With DFT (r2SCAN), we obtain for tetragonal Cu2 La1 O2 Sc1 Te2 (No. 99) (at the lattice parameters of YScCu2O2Te2) a calculated band gap Eg of 0.69 eV. With PET-OMat-S (machine-learned potential), we obtain for tetragonal Ag1 Al2 Zn1 (No. 123) a lowest Γ-point phonon frequency excluding acoustic modes (imaginary reported as negative) of 48.46 1/cm. With DFT-LDA, we obtain for WC-type MoC (remark: without LO-TO splitting) an ω_max(Γ) of 626 1/cm. With DFT (PBEsol), we obtain for rhombohedral Ag2 Au3 Sn1 (No. 155) a bulk modulus K of 132 GPa. Calculations on tetragonal Ge1 La1 Mo1 O8 Y1 (No. 82) with LC-ωPBE yield a calculated band gap Eg of 9.73 eV. Calculations on tetragonal Bi2 In4 P1 Sb1 (No. 82) ((001) in-plane biaxial strain of +3%) with MACE-MPA-0 (machine-learned potential) (remark: without LO-TO splitting) yield an ω_max(Γ) of 262 1/cm. With hybrid DFT (HSE06), we obtain for Pb4CdSe5 (I4/m) a cell volume per atom of 28.2 Å^3/atom. Calculations on rhombohedral Co1 Ge2 Pt1 Si2 (No. 166) with r2SCAN+rVV10 yield a cell volume per atom of 15.1 Å^3/atom. With DFT-LDA, we obtain for Mg2LaZn2 (I4/mmm) (-3% biaxial strain in the (110) plane, other dimensions held) a mean density of states in a window of roughly ±0.2 eV centred on EF of 0.898 states/eV per atom, a strain-induced change in total energy of 18.23 meV/atom and a half-trace of the in-plane stress tensor (compression negative) of -4.585 GPa. Calculations on IrRhZn4Si2 (P-6m2) with PET-OMAD-S (machine-learned potential) yield a polycrystalline shear modulus in the Voigt-Reuss-Hill approximation of 62.13 GPa, a Young's modulus (Voigt–Reuss–Hill average) of 163.8 GPa, a c11 of 269.4 GPa, a c12 of 152.4 GPa, a c13 of 74.57 GPa and a c33 of 232.6 GPa. Calculations on orthorhombic C1 V3 (No. 63) with hybrid DFT (HSE06) yield a formation energy of -0.51 eV atom⁻¹. Calculations on tetragonal Pd4 S1 (No. 114) (uniaxially strained by +1.2% along [100]) with DFT (PBEsol) yield a mean density of states in a window of roughly ±0.2 eV centred on EF of 0.517 states/eV per atom, a strain-induced change in total energy of 1.042 meV/atom and a uniaxial stress (tension positive) of 1.903 GPa. With DFT (r2SCAN), we obtain for CrB-type YGe (No. 63) ([100] axis strained by -3.6%, remaining dimensions unchanged) (remark: without LO-TO splitting) an ω_max(Γ) of 222 1/cm. Calculations on LiGeNO (R3m) with DFT (r2SCAN) yield a unit cell dimension a of 3.068 angstrom, a unit-cell edge length c of 15.72 angstrom, a crystal density of 4.260 g cm⁻³ and an average nearest-neighbour interatomic distance of 1.816 angstrom. Calculations on cubic Au1 In1 Pd1 (No. 216) with PBEsol+DMFT yield a maximum long-time d-shell magnetic moment in the paramagnetic phase of 0.013 μ_B, a largest instantaneous d-electron local moment of 0.655 μ_B and a m*/m_band of 1.015. Calculations on 2H-WSe2 (P63/mmc) with evGW@r2SCAN yield a calculated band gap Eg of 1.40 eV. In experiments on it, the band gap is 1.2 eV (n-type). With WC, we obtain for tetragonal Ag1 Pd2 Sn1 (No. 123) (remark: doubtful) a mean magnitude of the group velocity on the Fermi surface of 6.641 10⁵ m/s. With PET-OMat-S+D3(BJ) (machine-learned potential), we obtain for HfVBr6 (P-31m) a polycrystalline shear modulus in the Voigt-Reuss-Hill approximation of 7.08 GPa, a Young's modulus (Voigt–Reuss–Hill average) of 18.07 GPa, a c11 of 22.24 GPa, a c12 of 5.63 GPa, a c13 of 4.43 GPa and a c33 of 57.24 GPa. With DFT (r2SCAN), we obtain for cubic Ca1 Ga1 Ti1 Zn1 (No. 216) (at the lattice parameters of CaScZnGa) a magnetization M of 0.35 μ_B/atom. Calculations on tetragonal Be1 Hg2 Se5 Zn2 (No. 119) ([100] axis strained by +2.4%, remaining dimensions unchanged) with DFT (r2SCAN) yield a lowest Γ-point phonon frequency excluding acoustic modes (imaginary reported as negative) of 22.78 1/cm. Calculations on trigonal Hg1 S6 Te2 Zn7 (No. 156) with PET-OMat-S+D3(BJ) (machine-learned potential) (remark: without LO-TO splitting) yield an ω_max(Γ) of 337 1/cm. With MACE-MPA-0 (machine-learned potential), we obtain for Fe3Sn2Pb (P-6m2) a bulk modulus K of 90 GPa. Calculations on monoclinic I1 Tl1 (No. 11) with DFT-LDA yield a calculated band gap Eg of 1.74 eV. Experimentally, I1 Tl1 (Cmcm) has a band gap of 2.79 eV. With optB88-vdW, we obtain for orthorhombic In1 S1 (No. 58) a cell volume per atom of 24.6 Å^3/atom. In experiments on In1 S1 (Pnnm), the volume is 23.29 Å³/atom (diffraction).